Computed values

## In2HfMnSi2 (P-3m1)
LDA results
net moment: 0.47 μB per atom

## InS, sheet, -1.6% uniaxial strain in its plane, at right angles to a shortest lattice vector
PBE results
energy relative to the unstrained cell: 1.772 meV/atom
uniaxial stress, positive in tension: -0.874 N/m

## ordered W0.5Mo0.5N (P-3m1), +1.6% isotropic strain within the (0001) plane
PBE results
lattice constant a: 2.905 Å
lattice constant c: 5.689 Å
density: 12.30 g/cm³
mean distance to the nearest neighbour: 2.195 Å
shortest distance from Mo to its first shell of neighbours: 2.207 Å
longest distance from Mo to its first shell of neighbours: 2.207 Å

## ordered In0.75Ga0.25P (Cm)
PBEsol results
energy of formation: -0.24 eV per atom

## lanthanum silver oxysulfide (P3m1), -0.8% isotropic strain within the (0001) plane
PET-OMat-S (machine-learned potential) results
remark: without LO-TO splitting
top optical phonon: 274 cm⁻¹

## YGaN2 (P3m1)
LDA results
remark: without LO-TO splitting
top optical phonon: 646 cm⁻¹

## Pd3Fe (Pm-3m), on the lattice of Ni3Fe
MACE-MPA-0 (machine-learned potential) results
bulk modulus: 609 GPa
measured: Pd3Fe (atomically ordered cubic (Cu3Au type), Pm-3m): bulk modulus = 188 GPa (single crystal, high-pressure single-crystal neutron diffraction)

## K2PbGeO4 (C2)
mBJ results
theoretical smallest direct gap: 4.306 eV

## tetragonal PTO, biaxially strained by +3% in the (001) plane, cell otherwise fixed
PBEsol results
theoretical smallest direct gap: 2.115 eV

## ordered Ta0.5Nb0.5C (P-6), -1.2% isotropic strain within the (0001) plane
PBEsol results
density of states within about 0.4 eV of the Fermi level: 0.479 states/eV per atom
energy relative to the unstrained cell: 3.809 meV/atom
mean in-plane stress, positive in tension: -4.668 GPa

## ordered Sn0.5Si0.5C (P-4m2)
PBE+D3 results
theoretical smallest direct gap: 2.055 eV

## PtSi2C2Sn (Imm2), -1% uniaxial strain along [100]
r²SCAN+SOC results
remark: doubtful
density of states within about 0.2 eV of the Fermi level: 0.127 states/eV per atom